Computed values

formula; symmetry; case; functional; remark; result; measured
CdCuVO4; Cm; -; PET-OMat-S (machine-learned potential); -; bulk modulus 114 GPa; -
monoclinic Pt3Ni4Co2; C2/m; -; SOGGA11; -; volume 13 Å³/atom; -
CuIrSnS4; Imma; -; HSE06; -; calculated smallest direct gap 1.547 eV; -
VNbMoP3; R3; -; r²SCAN; -; calculated band gap 0.0 eV; -
tetragonal Ni2AgMo; I-4m2; -; MACE-MPA-0 (machine-learned potential); -; "elastic constant C44 79.63 GPa; Poisson's ratio (Hill average) 0.381"; -
tetragonal Co2YBSi; I4mm; cell parameters taken from ScCo2BSi; r²SCAN; -; "mean distance to the nearest neighbour 2.216 Å; mean distance from the Y site to its 16 nearest neighbours 2.827 Å"; -
Mg2AlNbO6; Fm-3m; -; HSE06; without LO-TO splitting; top optical phonon 981 cm-1; -
Ti2MoWGe4Si4; C222; -; TPSS; -; calculated band gap 0.0 eV; -
Ba2AuCuAs2; Amm2; -; PET-MAD-S 1.6 (machine-learned potential); -; volume 26 Å³/atom; -
rhombohedral SnPbS2; R3m; -; revPBE0; without LO-TO splitting; top optical phonon 255 cm-1; -
orthorhombic AgY2Si; Amm2; -; MACE-MPA-0 (machine-learned potential); -; volume 24 Å³/atom; -
GeSi2; P-3m1; -0.5% biaxial strain in the (0001) plane; r²SCAN; -; "lattice constant a 3.876 Å; lattice constant c 9.552 Å; density 3.442 g/cm³; mean distance to the nearest neighbour 2.363 Å; shortest distance from Si to its first shell of neighbours 2.342 Å; longest distance from Si to its first shell of neighbours 2.404 Å"; -
Sr5MgSe4S2; C2/m; -; PBEsol; -; "mean electronic relative permittivity 5.441; long-wavelength refractive index (mean over directions) 2.333"; -
tetragonal AlB2N2P; I-4m2; pressurized to 5 GPa; r²SCAN; doubtful: two programs disagree under PBEsol; lattice thermal conductivity along the c axis at 300 K 50.68 W/(m K); -
monoclinic Al6WNbNi4; C2/m; cell parameters taken from Ti4NbWAl6; PBEsol; doubtful: the average over energy may be far from the value at the Fermi level itself, and can even change the other way; density of states within about 0.4 eV of the Fermi level 0.682 states/eV per atom; -
rhombohedral Bi3GaAl2Rb3H3; R3; [1-100] axis strained uniaxially by +2%; PBEsol; without LO-TO splitting; top optical phonon 1552 cm-1; -
Ca3MgRh4N4; I-42m; -; PET-MAD-S 1.6 (machine-learned potential); -; volume 15 Å³/atom; -
cubic CoRuHfSi; F-43m; -; HSE06; -; bulk modulus 204 GPa; -
tetragonal Al2TiSi; I4/mmm; -; SevenNet-l3i5 (machine-learned potential); -; "shear modulus (Hill average) 30.32 GPa; Young's modulus (Hill average) 83.19 GPa; elastic constant C11 159.6 GPa; elastic constant C12 151.8 GPa; elastic constant C13 49.40 GPa; elastic constant C33 171.9 GPa"; -
cubic Ag7Pd; Fm-3m; cell parameters taken from PdZn7; optB86b-vdW; -; density of states within about 0.2 eV of the Fermi level 0.230 states/eV per atom; -
tetragonal Mo5Ta3; P4/mmm; -; PBEsol; -; volume 16 Å³/atom; -
hexagonal BaTe; P63/mmc; pressurized to 1.5 GPa; PET-OMAD-S+D3(BJ) (machine-learned potential); -; volume 39 Å³/atom; BaTe (Fm-3m) at ambient pressure: volume = 42.62 Å³/atom (diffraction)
wurtzite AlN; -; -; MEAM (force field); without LO-TO splitting; top optical phonon 803 cm-1; AlN (F-43m): highest zone-centre phonon = 646 cm⁻¹ (film, infrared spectroscopic ellipsometry)
monoclinic CoFBr; P21/m; -; r2SCAN+rVV10; -; lowest optical phonon at the zone centre (negative if imaginary) 71.37 cm⁻¹; -
tetragonal InSc2Mg; P4/mmm; -; r²SCAN; -; energy of formation -0.4 eV/atom; -
C11b Cr2Al; I4/mmm; -; r²SCAN; without LO-TO splitting; top optical phonon 407 cm-1; -
CuSnBi; F-43m; at 4.5 GPa; GAM; -; volume 24 Å³/atom; -
orthorhombic Ag3SeF2; Immm; -; r²SCAN; -; density of states within about 0.2 eV of the Fermi level 0.247 states/eV per atom; -
cubic SnCu4Sc; F-43m; -; PBEsol; -; density of states within about 0.4 eV of the Fermi level 0.584 states/eV per atom; -
trigonal Mo3TiS5Te3; P3m1; -; rVV10; -; volume 22 Å³/atom; -
orthorhombic Zn4BeSe3Te2; Imm2; uniaxially strained by -1.5% along [010], zero transverse strain; PBEsol; -; calculated smallest direct gap 1.309 eV; -
monoclinic WBaAs3; C2/m; -; PBEsol; -; volume 28 Å³/atom; -